F₂FeO₂Sb (#15), at 2 GPa | DFT (PBEsol) | net moment: 0.0 μB per atom
VNbO4 (Cmmm), -1% biaxial strain in the (010) plane | SevenNet-l3i5 (machine-learned potential) | energy relative to the unstrained cell: 4.041 meV/atom | mean in-plane stress, positive in tension: -5.665 GPa
alpha-germanium monotelluride | r2SCAN meta-GGA | volume: 28 Å³ per atom [observed: GeTe (Fm-3m): volume 27.16 Å³/atom (diffraction)]
WNbS2Se2 (P3m1) | GFN1-xTB (tight binding) | volume: 18 Å³ per atom
CrMoO₉Te (#38) | MACE-MPA-0 (machine-learned potential) | volume: 14 Å³ per atom
ZrSi3O8 (R3m), on the lattice of GeSi3O8 | HSE06 hybrid DFT | calculated smallest direct gap: 6.133 eV
ordered TiTa₀.₅Nb₀.₅N₂ (#10), at 12 GPa | DFT (PBE) | density of states within about 0.2 eV of the Fermi level: 0.418 states/eV per atom
ordered In₀.₇₅Ga₀.₂₅N (#186), +2% biaxial strain in (101̄0), no Poisson relaxation | MACE-MPA-0 (machine-learned potential) | energy relative to the unstrained cell: 10.19 meV/atom | mean in-plane stress, positive in tension: 5.234 GPa
strontium magnesium tungstate (Sr₂MgWO₆) (#87), at 10 GPa | DFT (PBE) (remark: without LO-TO splitting) | top optical phonon: 868 cm⁻¹ [observed: Sr2MgWO6 (I4/m) at ambient pressure: highest zone-centre phonon 857 cm⁻¹ (powder, Raman)]
nickel stannate (NiSnO₃) (#148) | DFT (PBE) | volume: 11 Å³ per atom
CN₃V₄ (#156), -2.25% strain along the [112̄0] axis, no transverse cell relaxation | r2SCAN meta-GGA | density of states within about 0.2 eV of the Fermi level: 0.623 states/eV per atom | energy relative to the unstrained cell: 4.784 meV/atom | uniaxial stress, positive in tension: -6.259 GPa
BN, sheet, +1.5% biaxial strain in its plane | MS2 | ionization potential: 5.9 eV
Al₂CS (#156), lattice parameters set to Ga₂CS values | DFT (PBEsol) (remark: doubtful) | mean distance to the nearest neighbour: 2.048 Å | mean distance from the Al site to its first shell of neighbours: 2.001 Å
Al3AsSb2 (P3m1) | BLYP+D3 | energy of formation: -0.5 eV per atom
chalcopyrite magnesium germanium arsenide | HSE06@PBE | calculated band gap: 1.4 eV
Co₂KSe₂ (#139), at 1.5 GPa | DFT (PBEsol) | calculated band gap: 0.0 eV
CSi₃ (#156) | r2SCAN meta-GGA | lattice constant a: 3.415 Å | lattice constant c: 11.69 Å | density: 2.709 g/cm³ | mean distance to the nearest neighbour: 2.024 Å | shortest distance from Si to its first shell of neighbours: 1.905 Å | longest distance from Si to its first shell of neighbours: 2.347 Å
GeO₈PbSiZr (#3) | MACE-MPA-0 (machine-learned potential) | bulk modulus: 175 GPa
C₂TaTi (#166) | DFT (PBEsol) | density of states within about 0.2 eV of the Fermi level: 0.294 states/eV per atom | mean Fermi velocity: 6.788 10⁵ m/s
Si₂Sn (#156) | PET-OMAD-S (machine-learned potential) | energy of formation: 0.1 eV per atom
Mg3ZnSi4N8 (P1) | DFT (PBEsol) | mean electron mass: 0.36 electron masses
AlB2-type hafnium diboride | PW91 | volume: 10 Å³ per atom [observed: volume 9.90 Å³/atom (diffraction)]
INa₂O₈P (#143) | SevenNet-0 (machine-learned potential) (remark: without LO-TO splitting) | top optical phonon: 979 cm⁻¹
barium titanium oxide (BaTiO₃) (#38) | DFT (PBEsol) | volume: 13 Å³ per atom [observed: volume 12.87 Å³/atom (diffraction)]